Task: estimate the r2SCAN result for AgLi2Sb (F-43m).
Answer: mean atomic volume 18.1 Å^3/atom
Measurements on it find a volume of 17.83 Å³/atom (diffraction).

Q: What does HSE06 give for Br4HgNi (R-3m)?
A: The calculated energy band gap is 3.07 eV.